Computed values

According to PBEsol, PtCuAl4 (space group R-3m) has a density of states within about 0.2 eV of the Fermi level of 0.344 states/eV per atom.
According to PBE+D3(BJ), Sb replacing Ge (site 5 of 6) in ordered Sn0.4Ge0.6 (space group Cm) (16.7% Sb doping) (remark: doubtful) has a density of states within about 0.4 eV of the Fermi level of 0.287 states/eV per atom.
According to HSE06@PBE, a (11-20)-oriented surface of ordered Cd0.5Zn0.5S0.5Se0.5 (space group P3m1) (film thickness 4.1 Å) has an electron affinity of 3.40 eV.
At the PBEsol level, ordered Hf0.5Ti0.5GeSi (space group C2) shows a volume of 15.7 Å³ per atom.
According to PBEsol, a (1 1 0)-oriented surface of NiCuAl2 (space group P4/mmm) (film thickness 8.2 Å) (remark: doubtful) has a density of states within about 0.2 eV of the Fermi level of 0.365 states/eV per atom.
According to PBE, thortveitite-type indium disilicate has a computed band gap of 2.84 eV.
According to HSE06+D3(BJ), a (11-20)-oriented surface of ordered Hg0.5Zn0.5Se0.5Te0.5 (space group P3m1) (film thickness 4.3 Å) has an ionization potential of 6.19 eV.
According to PBE, Ba4Pd8PN3Sb4 (space group I4mm) (remark: doubtful: it includes the strain energy of another functional's geometry) has an energy of mixing from BaPd2PSb and BaPd2NSb in the P4mm structure of 27.92 meV/atom.
At the rev-vdW-DF2 level, Al replacing Sn in ordered Sn0.5Ge0.5Se2 (space group P-3m1) (substitution level 1/4) shows a lattice constant a of 3.752 Å, a lattice constant c of 11.54 Å, a mean distance from the doped site to its 6 nearest neighbours of 2.591 Å and a change in volume per atom of -3.745 %.
According to PET-OMAD-S+D3(BJ) (machine-learned potential), BiSbTe3 (space group P21/m) has an energy of formation of -0.17 eV per atom.
At the HSE06 level, wolframite InTaO4 (space group P2/c) shows a computed widest gap near the Fermi level of 5.349 eV and a computed gap between filled and empty levels of 5.349 eV.
At the r2SCAN level, the (110) surface of chalcopyrite AgInSe2 (space group I-42d) (6.4 Å film) shows a mean distance to the nearest neighbour of 2.558 Å, a distance between the film's outermost nuclei of 5.038 Å and a shortest distance between two atoms of 2.507 Å.
At the PET-OMat-S (machine-learned potential) level, Si6GeC3Sn2 (space group Cm) shows a volume of 17.6 Å³ per atom.
At the PET-MAD-S 1.6 (machine-learned potential) level, In3PSb2 (space group P3m1) shows a shear modulus (Hill average) of 22.11 GPa, a Young's modulus (Hill average) of 57.54 GPa, an elastic constant C11 of 80.87 GPa, an elastic constant C12 of 31.81 GPa, an elastic constant C13 of 29.43 GPa and an elastic constant C33 of 91.71 GPa.
According to PET-OMat-S (machine-learned potential), the (100) surface of Ru3Co4 (space group C2/m) (12.4 Å film) has a surface energy of 2.42 J/m².
According to LDA, the (010) surface of Ge2Sb2Te5 (space group Cm) (6.0 Å film) (remark: doubtful: it includes the strain energy of another functional's geometry) has a surface energy of 0.21 J/m².
According to optB88-vdW, a (1 0 1)-oriented surface of BaZn2P2 (space group I4/mmm) (film thickness 11.4 Å) has an electron affinity of 4.36 eV.
According to LDA, the (001) surface of rock-salt ScN (space group Fm-3m) (17.9 Å film) has a work function of 3.89 eV.
At the PET-OMat-S (machine-learned potential) level, BeAlCo2 (space group Fm-3m) shows a volume of 10.3 Å³ per atom.
According to HSE06@PBE, a (1 1 0)-oriented surface of beta-gallium nitride (film thickness 11.3 Å) has an electron affinity of 4.02 eV. Experimentally, GaN (P63mc) has an electron affinity of 4 eV.
At the PBE level, a (1 1 0)-oriented surface of zinc-blende aluminum nitride (film thickness 7.7 Å) (remark: doubtful: it includes the strain energy of another functional's geometry) shows a surface energy of 2.29 J/m².
According to PBE, GaInO3 (space group R-3) has a volume of 11.6 Å³ per atom. Measurements on GaInO3 (P63/mmc) find a volume of 11.42 Å³/atom (diffraction).
According to PBE+D3(BJ), an ultrathin sheet of BiSb3Se3Te3 (space group Pm) (number of layers: 1) has an energy of formation of -0.16 eV per atom.
At the LDA level, PdNi (space group R-3m) shows a density of states within about 0.2 eV of the Fermi level of 1.584 states/eV per atom, a mean Fermi velocity of 2.986 10⁵ m/s, a spin polarisation near the Fermi level of -74.49 % and a largest spin moment on one atom of 0.816 μB.